At the PBE+D3 level, the (11-20) surface of Ge5Si3C2 in R3m (7.2 Å film) (remark: doubtful: it includes the strain energy of another functional's geometry) shows a surface energy of 0.80 J/m2.

According to GGA-PBEsol, NbP(110) in I4_1md (5.8 Å film) (remark: doubtful: it includes the strain energy of another functional's geometry) has a surface energy of 2.49 J/m2.

At the GGA-PBEsol level, O incorporated on the N sublattice (site 3 of 3) in Hf3Zr2N5 in C2/m (10% O) shows a lattice constant a of 10.62 Å, a lattice constant b of 3.195 Å, a lattice constant c of 7.825 Å, a mean distance from the doped site to its 6 nearest neighbours of 2.325 Å and a change in volume per atom of 0.117 %.

According to r2SCAN meta-GGA, HfZrTiN3 in Imm2 has a lattice constant a of 3.160 Å, a lattice constant b of 4.466 Å, a lattice constant c of 9.474 Å, a density of 8.933 g/cm³, a mean distance to the nearest neighbour of 2.205 Å and a shortest distance between two atoms of 2.190 Å.

At the GGA-PBEsol level, the (100) surface of YMn2GeC in Cmcm (7.4 Å film) shows a computed band gap of 0.00 eV.

According to GGA-PBEsol, Be3Zn3S4Se2 in Cm has a mean electron mass of 0.21 m_e.

At the HSE06 hybrid DFT level, a freestanding sheet of monoclinic InSe in C2/m (1 layer) shows a computed band gap of 2.47 eV. Measurements on InSe (R3m) find a band gap of 1.48 eV (nanostructure, 5 layers, 300 K, Photoluminescence).

According to r2SCAN meta-GGA, RuIrO4(010) in Cmmm (6.3 Å film) has a work function of 6.10 eV.

According to PBE+D3(BJ), a sheet of In2SeS in P-3m1 (1 layer) (remark: doubtful) has an electron affinity of 4.33 eV.

At the optB88-vdW level, a freestanding sheet of SnSSe in P2/m (5 layers) shows an ionization energy of 6.30 eV.

At the GGA-PBEsol level, the (010) surface of HfSiO4 in Cmmm (13.0 Å film) shows an electron affinity of 5.72 eV.

At the GGA-PBE level, FeNi3ZnAl3(110) in P4mm (10.3 Å film) shows a computed band gap of 0.00 eV.

At the DFT-LDA level, a freestanding sheet of Al2SeS in P3m1 (4 layers) shows a computed smallest direct gap of 2.344 eV.

At the GGA-PBEsol level, the (001) surface of rock-salt TiC in Fm-3m (8.6 Å film) shows a work function of 4.52 eV. When it is measured, the work function is 3.8 eV ((001) face, experiment quoted from Oshima et al.).

At the PET-OMAD-S (machine-learned potential) level, Pb2Sn2Se3S in I4/mmm shows a volume of 26.7 Å³/atom.

At the PET-MAD-S 1.6 (machine-learned potential) level, Nb2W3 in Fmmm (remark: without LO-TO splitting) shows a top optical phonon of 188 cm-1.

At the r²SCAN+D3(BJ) level, a freestanding sheet of CdI2-type MgI2 (2 layers) shows a mean distance to the nearest neighbour of 2.919 Å, a height between the outermost atoms of 10.25 Å and a mean spacing of the layers of 6.916 Å.

According to GGA-PBE, alpha-cristobalite SiO2 in P41212 has a hole mass (harmonic mean over directions) of 1.784 m_e.

According to HSE06 hybrid DFT, Sc2BiSbSe4Te2 in Cm has a computed band gap of 0.89 eV.

At the GGA-PBE level, the (11-20) surface of wurtzite InAs in P63mc (4.4 Å film) shows an ionization energy of 5.29 eV. When InAs (F-43m) is measured, the ionisation energy is 5.31 eV (photothreshold).

At the GGA-PBEsol level, a neutral missing Sb atom in YPtSb in F-43m (24-atom cell) shows a mean outward shift of the defect site's first shell of neighbours of 0.122 Å and a largest shift of a host atom of 0.122 Å.

According to PET-OMAD-S (machine-learned potential), Ca2SeTe(11-20) in R-3m (4.4 Å film) has a surface energy of 0.59 J/m2.

At the PBE+SOC level, Pt(001) (5.9 Å film) (remark: doubtful: it includes the strain energy of another functional's geometry) shows a surface energy of 1.82 J/m2. Experiment gives Pt (Fm-3m) a mean surface energy of 2.28 J/m² (at the melting point).

At the HSE06@PBE level, Mg3SiGe2N3P3 in P31m shows a computed band gap of 2.31 eV.